When δ-niobium nitride (3 GPa) is calculated with r²SCAN, the cell volume per atom is 11 Å^3/atom. As measured, NbN (Fm-3m) at ambient pressure has a volume of 10.52 Å³/atom (diffraction).
When L10 IrMn (P4/mmm) is calculated with GGA-PBE, the cell volume per atom is 13 Å^3/atom. In experiments on it, the volume is 13.53 Å³/atom (diffraction).
We ran rev-vdW-DF2 on CuInBi (I4mm) and found that its cell volume per atom is 23 Å^3/atom.
We ran DFT-LDA on NaCl-type tin selenide and found that its cell volume per atom is 26 Å^3/atom. When it is measured, the volume is 27.27 Å³/atom (diffraction).